ZrNbO4 (space group P-4m2) by vdW-DF-cx => average volume per atom 10.8 Å^3/atom
InGaPSb (space group Cm) by vdW-DF-cx (remark: doubtful) => electronic density of states near the Fermi level (within about 0.2 eV) 0.069 states/eV per atom
cubic PbZrO3 (space group Pm-3m), started as Pmmm by DFT-PBEsol => calculated minimum vertical band gap 2.343 eV
NaLaHf2O6 (space group I-42m) by WC => calculated minimum vertical band gap 4.187 eV
L12 TiAl3 (space group Pm-3m) by MACE-MPA-0 (machine-learned potential) => polycrystalline shear modulus in the Voigt-Reuss-Hill approximation 66.43 GPa, E_Hill 167.0 GPa, elastic stiffness coefficient c11 178.0 GPa, elastic stiffness coefficient c12 82.81 GPa, elastic stiffness coefficient c44 83.07 GPa, νH 0.257; vs lab value: TiAl3 (tI8, I4/mmm): shear modulus = 93 GPa (polycrystal, average of single-crystal constants), Young's modulus = 215.7 GPa (polycrystal, average of single-crystal constants); TiAl3 (I4/mmm): Poisson's ratio = 0.16 (single crystal)
LiCu3Si2 (space group P-3m1) by AM05 => electronic density of states near the Fermi level (within about 0.4 eV) 0.342 states/eV per atom
Mg2PCl (space group R3m) by DFT (LDA) (remark: doubtful: it relaxed to a cell whose proportions differ from the given one's by over 8%) => calculated energy gap 0.24 eV
BiNbO4 (space group Pnna) by DFT-PBEsol => average volume per atom 14.0 Å^3/atom; vs lab value: volume = 13.83 Å³/atom (diffraction)